Benchmark for V8Ga41 (R-3)

Density: calculated: r²SCAN 6.64 g/cm³ | experiment: 6.49 g/cm³ (single crystal)
Volume: calculated: r²SCAN 16.68 Å³/atom | experiment: 17.03 Å³/atom (diffraction)